First-principles data

| Formula | Symmetry | System | Method | Remark | Result | expt. |
|---|---|---|---|---|---|---|
| hexagonal ordered Ta0.5Nb0.5N | P-6m2, #187 | - | PET-OMat-S (machine-learned potential) | - | bulk modulus B0 298 GPa | - |
| trigonal ordered Al0.5Ga0.5N | P3m1, #156 | -1% uniaxial deformation along [1-100] | SevenNet-0 (machine-learned potential) | - | average volume per atom 11 Å3/atom | - |
| zincblende Si0.5Ge0.5 | - | - | PBEsol | - | Voigt–Reuss–Hill shear modulus 54.87 GPa; Young's modulus E in the Hill approximation 132.9 GPa; elastic stiffness constant C11 131.7 GPa; elastic stiffness constant C12 49.08 GPa; elastic stiffness constant C44 66.37 GPa | - |
| rhombohedral Al4YN5 | R-3m, #166 | - | PBEsol | - | electron effective mass 0.46 mₑ | - |
| hexagonal BaTaSe2 | P-6m2, #187 | - | PET-OMAD-S (machine-learned potential) | - | formation enthalpy -0.7 eV atom⁻¹ | - |
| wurtzite boron nitride | - | - | r2SCAN | without LO-TO splitting | ω_max(Γ) 1145 1/cm | BN (hexagonal, P63/mmc): highest zone-centre phonon 1370 cm⁻¹ (Lorentz oscillator parameters from literature infrared data) |
| L12 FeNi3 | Pm-3m, #221 | - | LAK | - | density of electronic states g(E) within roughly 0.2 eV on either side of the Fermi level 0.496 states/eV per atom; electron spin polarization in an energy window around EF -55.53 %; maximum spin magnetic moment on a single atom 3.306 μ_B | ordered moment 2.99 μB (Cu3Au type, for Fe, ordered state) |
| Sn7ZnO8 | Cm | - | HSE06@PBE | - | calculated minimum direct band gap 1.309 eV | - |